Calculated properties

Formula; Symmetry; System; Functional; Result; experiment
AlB2-type TaB2; P6/mmm; -; PBEsol + spin-orbit coupling; "free-carrier plasma frequency 8.9 eV; square root of the mean-square Fermi velocity 0.94 ×10⁶ m/s; spin-summed density of states at the Fermi energy 0.31 per eV per atom; electron-phonon interaction constant λel-ph 0.89; electron-phonon coupling parameter for transport 0.85; phonon energy at which the cumulative transport electron-phonon coupling reaches half its total 18 meV"; -
TlTbP2Se6; No. 4; calculated at 300 K; r2SCAN+rVV10; "3rd-order/2nd-order force ratio in percent for thermal displacements with classical statistics 17; percent 4-phonon contribution to τ⁻¹ of heat-carrying phonons 11; percentage contribution of tunneling to thermal conductivity 13"; -
Ba3Ta2VO9; No. 164; -; r2SCAN+U and HSE06; static dielectric constant ε0 22; -
LiLa2RuO6; No. 14; -; DFT (r2SCAN); V/N 12 Å³/atom; volume 12.20 Å³/atom (diffraction)
AgAlGeS4; No. 82; -; DFT (r2SCAN); ΔEf -0.7 eV/atom; -
Mg3SeS2; No. 9; -; DFT (r2SCAN); cV(298 K) 0.616 J/g·K; -
RbLi(BH4)2; No. 36; -; DFT (r2SCAN); "distance between the nearest boron and hydrogen atoms 1.22 Å; distance between the nearest lithium and hydrogen atoms 1.99 Å; distance between the nearest rubidium and hydrogen atoms 2.81 Å"; -
C6H14Cl4N4; Pnnm; -; r2SCAN+rVV10; "C-projected mean phonon frequency 901 cm-1; H-projected mean phonon frequency 1692 cm-1; N-projected mean phonon frequency 740 cm-1; Cl-projected mean phonon frequency 133 cm-1"; -